Simulation summary

Within PBEsol+DMFT, Cr4GaTe4Se4 in F-43m (on the lattice of Mo4GaTe4Se4) is found to have a largest long-lived d-shell local moment in the paramagnetic state of 0.738 μB, a maximum equal-time d-shell moment of 2.150 μB and a quasiparticle mass enhancement factor m*/m_b of 1.774.
Within DFT-HSE06, Cs2LiGaF6 in Fm-3m is found to have a computed band gap of 8.32 eV.
Within DFT-r2SCAN, Co4ZnIn3 in P4/mmm is found to have an elastic stiffness constant C33 of 231.3 GPa, an elastic stiffness constant C44 of 99.38 GPa, a Voigt-Reuss-Hill Poisson ratio ν_VRH of 0.293, an aggregate compressional wave velocity V_P of 5.205 km/s, a polycrystalline transverse sound velocity of 2.814 km/s and an elastic-constant Debye temperature T_D of 389.3 K.
Within optB88-vdW, Ti2NbAl5 in I4/mmm (shear strain of +6.75% between the [100] and [001] directions) is found to have a density of states N(E) averaged over approximately E_F ± 0.2 eV of 0.626 states/eV per atom.
Within PBEsol+D3(BJ), Sr2PbO4 in Cmce (remark: doubtful) is found to have a directionally averaged hole effective mass (harmonic mean) of 0.831 m0.
Ti2Fe2Ir2SnAl in P-4m2 was studied in HISS, where its computed band gap equals 0.00 eV.
Within DFT-PBEsol, Sb2AsTe in R-3m is found to have a heat of formation of 0.02 eV atom⁻¹.
Within AM05, L10 VRh (under 9 GPa pressure) is found to have a density of states N(E) averaged over approximately E_F ± 0.2 eV of 1.030 states/eV per atom and an average electron speed at the Fermi level of 4.627 10⁵ m/s.
Within DFT-HSE06, Mg3Al2S5Se in R3 is found to have a density of 2.351 g/cm^3, an average nearest-neighbor distance of 2.337 Å, a unit-cell parameter a of 6.932 Å, a cell parameter along the c axis of 18.64 Å and a mean distance d_avg of the 4 nearest atoms from the Mg site of 2.471 Å.
Ru6Zn5Sn in Cmmm (at the lattice parameters of Ru6Al5Sn) was studied in DFT-r2SCAN, where its net spin moment equals 0.41 μB per atom.
MgZrIrCo in P4/nmm was studied in optB86b-vdW+SOC, where its density of states N(E) averaged over approximately E_F ± 0.4 eV equals 0.460 states/eV per atom, its maximum local spin moment equals 0.622 μB and its maximum absolute site-resolved orbital moment m_orb equals 0.023 μB.
Cr4Co2CAs in P-3m1 (at the lattice parameters of Cr4Zn2CAs) was studied in DFT-PBEsol, where its average nearest-neighbor distance equals 2.280 Å and its mean distance d_avg of the 12 nearest atoms from the Co site equals 2.657 Å.
Within PET-OMat-S (machine-learned potential), CsNa2As in Fm-3m (remark: without LO-TO splitting) is found to have a maximum zone-center phonon frequency (no LO-TO splitting) of 133 cm^-1.
Experiment gives Ga2Te5 (I4/m) a smallest direct gap of 1.36 eV (film, optical absorption corrected for scattering). Within DSH, Ga2Te5 in I4/m (uniaxially strained by +3% along [100]) is found to have a computed smallest valence-to-conduction band gap at the same k-point of 1.877 eV.
CaLu2O4 in Fd-3m was studied in LDA (VWN) (remark: doubtful), where its directionally averaged hole effective mass (harmonic mean) equals 1.639 m0.
Within DFT-PBEsol, SrV2MoO8 in C2/m (remark: doubtful: it relaxed to a cell whose proportions differ from the given one's by over 8%) is found to have an elastic stiffness constant C44 of 24.44 GPa, a maximum local spin moment of 1.029 μB, a Voigt-Reuss-Hill Poisson ratio ν_VRH of 0.340, an aggregate compressional wave velocity V_P of 5.274 km/s, a polycrystalline transverse sound velocity of 2.596 km/s and an elastic-constant Debye temperature T_D of 353.8 K.
Hf3Ir in Pm-3n was studied in MACE-MPA-0 (machine-learned potential) (remark: doubtful: the cell is unstable against strain in DFT), where its elastic stiffness constant C11 equals 202.9 GPa, its elastic stiffness constant C12 equals 111.1 GPa and its elastic stiffness constant C44 equals -57.56 GPa.
Within DFT-PBEsol, TiIrCuIn in F-43m (on the lattice of ZrIrCuIn) is found to have a bulk elastic modulus of 116 GPa.
Within DFT-HSE06, ordered Si0.5Sn0.5 in P6_3mc is found to have a computed band gap of 0.94 eV.
Within Stillinger-Weber (force field), Cd7ZnSeTe7 in R3m ((0001)-plane biaxial strain: -2%) is found to have a volume per atom of 31.6 Å^3/atom.
Ba6MgLi in I4/mmm was studied in PET-OMat-S (machine-learned potential), where its G_Hill equals 6.23 GPa, its E_VRH equals 15.26 GPa, its elastic stiffness constant C11 equals 16.16 GPa, its elastic stiffness constant C12 equals 6.22 GPa, its elastic stiffness constant C13 equals 6.54 GPa and its elastic stiffness constant C33 equals 12.82 GPa.
In3Y4BN8 in P3m1 (under 10 GPa pressure) was studied in DFT-HSE06, where its unit-cell parameter a equals 3.542 Å, its cell parameter along the c axis equals 21.72 Å, its density equals 5.792 g/cm^3, its average nearest-neighbor distance equals 2.046 Å, its shortest In nearest-neighbour distance equals 2.100 Å and its distance from indium to the furthest atom in its first coordination sphere equals 2.337 Å.
Within WC, KRb3Li4Te4 in I4mm (-1% biaxial strain in the (001) plane) is found to have a conduction-band effective mass of 0.23 m0.
Ca2ZrPt7P3 in I-4m2 was studied in SG4, where its volume per atom equals 16.9 Å^3/atom.
CsGaSe2 in Immm (at 8 GPa) was studied in DFT (LDA), where its median of the energy distribution of optical transitions equals 5.505 eV.
Within DFT-r2SCAN, PtLi8 in I4/mmm ((001)-plane biaxial strain: -2.4%) is found to have a density of states N(E) averaged over approximately E_F ± 0.2 eV of 0.368 states/eV per atom.
Within r2SCAN+rVV10, TaGe2 in P6_222 is found to have a density of states N(E) averaged over approximately E_F ± 0.2 eV of 0.341 states/eV per atom.
PuOs2Ge2 in I4/mmm was studied in mBEEF (remark: doubtful: it includes the strain energy of another functional's geometry), where its heat of formation equals -0.30 eV atom⁻¹.
Within rVV10, C6H4ClNO2 in P1 (under 6 GPa pressure) (remark: without LO-TO splitting) is found to have a maximum zone-center phonon frequency (no LO-TO splitting) of 3189 cm^-1.
Zn3MgS4 in Cmmm was studied in MACE-MPA-0 (machine-learned potential), where its volume per atom equals 16.8 Å^3/atom.
Within rVV10, C7H9N in C2/c (under 6 GPa pressure) is found to have a computed smallest valence-to-conduction band gap at the same k-point of 3.439 eV.
Fe3PtPdNi7 in Pmmm (shear strain of +5.4% between the [010] and [001] directions) was studied in PBEsol+DMFT, where its largest long-lived d-shell local moment in the paramagnetic state equals 2.697 μB and its maximum equal-time d-shell moment equals 2.873 μB.